DFT results

* V2TaGe6 in C222: DFT-HSE06 volume per atom 15 Å3/atom
* Ge2H4O2SSe in Pc: HSE06+D3 computed band gap 3.3 eV
* CoPtAl2 in R3: DFT (LDA) (remark: doubtful: it includes the strain energy of another functional's geometry) ΔE relative to the P21 configuration -8.425 meV/atom
* In2SnF6 in C2/m: DFT-r2SCAN me* 0.53 mₑ
* chalcopyrite cadmium germanium phosphide, +2.4% biaxial strain in the (110) plane: DD-r2SCANH threshold energy for strong absorption (10 per micrometer) 2.263 eV, optical reflectance for 589 nm light 35.98 %, real part of the complex refractive index at 589 nm 3.978, extinction coefficient κ (λ = 589 nm) 0.267, real part of the complex refractive index at 193 nm 1.756, extinction coefficient κ (λ = 193 nm) 2.582; vs experimental value: unstrained CdGeP2 (chalcopyrite, I-42d): refractive index 3.15 (at 10600 nm)
* Mg6Cd2Zn4Te3Se9 in Pm, on the lattice of Mg6Cd2Zn4Te3S9: DFT-PBEsol median photon energy of the optical transitions 5.102 eV
* La4Sc4Ge4CN in Cmmm, +2.4% uniaxial strain along [100]: WC near-Fermi-level density of states (DOS, window half-width ≈ 0.4 eV) 0.517 states/eV per atom
* CsEuTe2 in P6_3/mmc, +1.2% uniaxial strain along [0001]: DFT-PBEsol volume per atom 40 Å3/atom
* carbonyl sulfide (COS) in R3m: AFQMC atomization energy per atom 4.947 eV atom⁻¹
* carbon dioxide (CO2) in P4_2/mnm, at 1.5 GPa: optB88-vdW volume per atom 12 Å3/atom; vs experimental value: CO2 (Pa-3) at ambient pressure: volume 14.82 Å³/atom (150 K, diffraction)
* C9H6AuClN3PS3 in P-1, at 4 GPa: HSE06+D3 volume per atom 12 Å3/atom; vs experimental value: C9H6AuClN3PS3 (P-1) at ambient pressure: volume 14.03 Å³/atom (100 K, diffraction)
* La2Sc3GaN6 in Pm: evGW@r2SCAN computed minimum direct energy gap 0.816 eV